Computed values

| Formula | Space group | observed | Theory | Computed energy gap [eV] |
|---|---|---|---|---|
| trigonal Cs3Sb2Br9 | P-3m1 | optical gap 2.52 eV (powder, absorption edge) | r2SCAN | 2.14 |
| kesterite Cu2ZnSnS4 | - | - | r2SCAN | 0.48 |
| PtTiO4 | Imma | - | HSE06 | 2.97 |
| AgScSe2 | R-3m | - | HSE06 | 1.81 |
| K3AlF6 | I4/m | - | r2SCAN0 | 10.20 |
| LiS4 | C2 | - | r2SCAN | 1.59 |
| (H3O)2Sr(SO4)2 | R-3 | - | G0W0 with spin-orbit coupling | 9.72 |
| LiGaS2 | I-42d | LiGaS2 (Pna21): optical gap 4.02 eV (at 80 K, from a Tauc plot of absorption, on a single crystal) | an optimally tuned hybrid with spin-orbit coupling | 5.06 |